Calculated properties

crystal  symmetry  system  theory  remark  result  observed
TaNbCo6  P4/mmm  -0.8% biaxial strain in the (001) plane  PBEsol  -  a 5.041 Å; c lattice constant 3.622 Å; density ρ 11.32 g/cc; mean nearest-neighbour distance 2.518 Å; shortest Nb–neighbor distance in the first coordination shell 2.521 Å; largest Nb–ligand distance in the first coordination shell 2.538 Å  -
monoclinic ordered Ga0.25Al0.75N  C2/m, #12  +2% equibiaxial strain in (001)  PBEsol  -  calculated E_g^dir 2.436 eV  Ga0.25Al0.75N (alloy, wurtzite, P63mc): band gap 5.25 eV (film, 300 K, deep-UV photoluminescence)
HgZnS2  P3m1  -  HSE06  -  calculated VBM–CBM gap 1.4 eV  -
AuPdSn2  P-31m  at 6 GPa  PBE  doubtful  DOS within ~0.4 eV of E_F 0.326 states/eV per atom  -
pyrochlore Bi2Sn2O7  Fd-3m  at 1.5 GPa  HSE06@PBE  -  calculated E_g^dir 4.140 eV  -
rhombohedral ordered AlSe0.5S0.5  R3m, #160  pressure: 3 GPa  MACE-MPA-0+D3(BJ) (machine-learned potential)  -  atomic volume 21 Å^3/atom  -
cubic tungsten(VI) oxide  -  -  vdW-DF-cx  without LO-TO splitting  maximum zone-center phonon frequency (no LO-TO splitting) 585 1/cm  -
orthorhombic La2PtAlSn2  Imm2, #44  +2.4% equibiaxial strain in (001)  rev-vdW-DF2  -  atomic volume 28 Å^3/atom  -
NaCrSe2  C2/m  -  HSE03  not the ground state  magnetic moment per atom 0.0 Bohr magnetons per atom  NaCrSe2 (R-3m): saturation moment per atom 0.75 μB (single crystal, in a saturating field, 2 K, SQUID magnetometry)
orthorhombic HfZrNb2O8  C222, #21  -  AM05  doubtful  DOS within ~0.4 eV of E_F 0.508 states/eV per atom  -
TaMoSSe3  P3m1  -  rev-vdW-DF2  -  a 3.343 Å; c lattice constant 12.77 Å; density ρ 7.333 g/cc; mean nearest-neighbour distance 2.532 Å  -
orthorhombic InAl2P3  Imm2, #44  -  PBE  -  density ρ 3.215 g/cc; mean nearest-neighbour distance 2.408 Å; a 3.992 Å; b lattice parameter 11.98 Å; c lattice constant 5.653 Å; ⟨d_NN⟩ (P site, 4-fold coordination) 2.449 Å  -
trigonal InAl5N6  P3m1, #156  -  PBEsol  -  a 3.175 Å; c lattice constant 15.46 Å; density ρ 4.108 g/cc; mean nearest-neighbour distance 1.907 Å; shortest N–neighbor distance in the first coordination shell 1.876 Å; largest N–ligand distance in the first coordination shell 2.059 Å  -
HfZrCu6B  P4mm  -  PBE  -  density ρ 8.922 g/cc; mean nearest-neighbour distance 2.387 Å; a 3.736 Å; c lattice constant 8.826 Å; mean distance between the Cu site and its first-shell neighbors 2.654 Å  -
MgLa2WO6  R-3  +1.2% biaxial strain in the (11-20) plane  r²SCAN  -  atomic volume 13 Å^3/atom  -
monoclinic In3BSb4  Pm, #6  -  PET-OMat-S (machine-learned potential)  -  atomic volume 31 Å^3/atom  -
TaNbP2  Pc  Pc order with 75% unlike pairs  PBEsol  -  energy difference ΔE with respect to the C2 ordered configuration -0.022 meV atom⁻¹  -
tetragonal Mo9PtCoCu  P4mm, #99  -  PBEsol  -  DOS within ~0.4 eV of E_F 0.859 states/eV per atom; spin polarization near the Fermi level -3.11 %; largest atomic spin magnetic moment 0.433 μ_B  -
monoclinic TiSi2O6  C2, #5  pressure: 5 GPa  HSE06  -  calculated VBM–CBM gap 6.2 eV  -
hexagonal MgZn2O3  P63mc, #186  -  PBE0@PBE  -  calculated VBM–CBM gap 3.9 eV  MgZn2O3 (alloy, P63mc): band gap 3.99 eV (film, optical transmission)
orthorhombic ordered SnS0.5Se0.5  Pmmn, #59  -  MACE-MPA-0 (machine-learned potential)  -  formation enthalpy -0.4 eV/atom  -
cinnabar-type mercury telluride  -  -  PET-OMAD-S (machine-learned potential)  without LO-TO splitting  maximum zone-center phonon frequency (no LO-TO splitting) 169 1/cm  HgTe (zinc blende, F-43m): highest zone-centre phonon 116 cm⁻¹ (film, 1.5 K, resonant Raman scattering)
trigonal GeSi2  P-3m1, #164  -  PBE  -  wavenumber of the lowest-lying optical phonon at the Brillouin zone centre (negative if imaginary) 72.78 1/cm  -
trigonal Si6C5Ge  P3m1, #156  -  PET-MAD-S 1.6 (machine-learned potential)  doubtful: it includes the strain energy of another functional's geometry  formation enthalpy -0.1 eV/atom  -
cubic Pd3Hg  Pm-3m, #221  -  vdW-DF-cx  -  atomic volume 16 Å^3/atom  -
ordered InSe0.5S0.5  -  two-dimensional crystal, uniaxial ΔL/L_0 = +4% along the in-plane direction orthogonal to a shortest lattice vector  PBEsol  -  wavenumber of the lowest-lying optical phonon at the Brillouin zone centre (negative if imaginary) 38.14 1/cm  -
orthorhombic PbGe7  Amm2, #38  -  PET-MAD-S 1.6 (machine-learned potential)  -  formation enthalpy 0.1 eV/atom  -
tetragonal FeMn2CSn  P4/mmm, #123  [100] axis strained uniaxially by +1.5%  PBE  -  magnetic moment per atom 0.7 Bohr magnetons per atom  -
cubic SnTe2 (tin ditelluride)  Fd-3m, #227  -  PBE  doubtful: it includes the strain energy of another functional's geometry  formation enthalpy -0.1 eV/atom  -
RuNiCl6  -  two-dimensional crystal, ε_biax = +0.5% in plane  LDA  -  ionisation energy 6.3 eV  -
rhombohedral FePSe3  R-3, #148  pressure: 3 GPa  LDA  doubtful  calculated VBM–CBM gap 0.0 eV  FePSe3 (rhombohedral, R-3) at ambient pressure: optical gap 1.3 eV
hexagonal TiMoRu6  P-6m2, #187  +0.8% equibiaxial strain in (11-20)  PBEsol  -  a 5.471 Å; c lattice constant 4.322 Å; density ρ 11.21 g/cc; mean nearest-neighbour distance 2.663 Å; shortest Ti–neighbor distance in the first coordination shell 2.650 Å; largest Ti–ligand distance in the first coordination shell 2.750 Å  -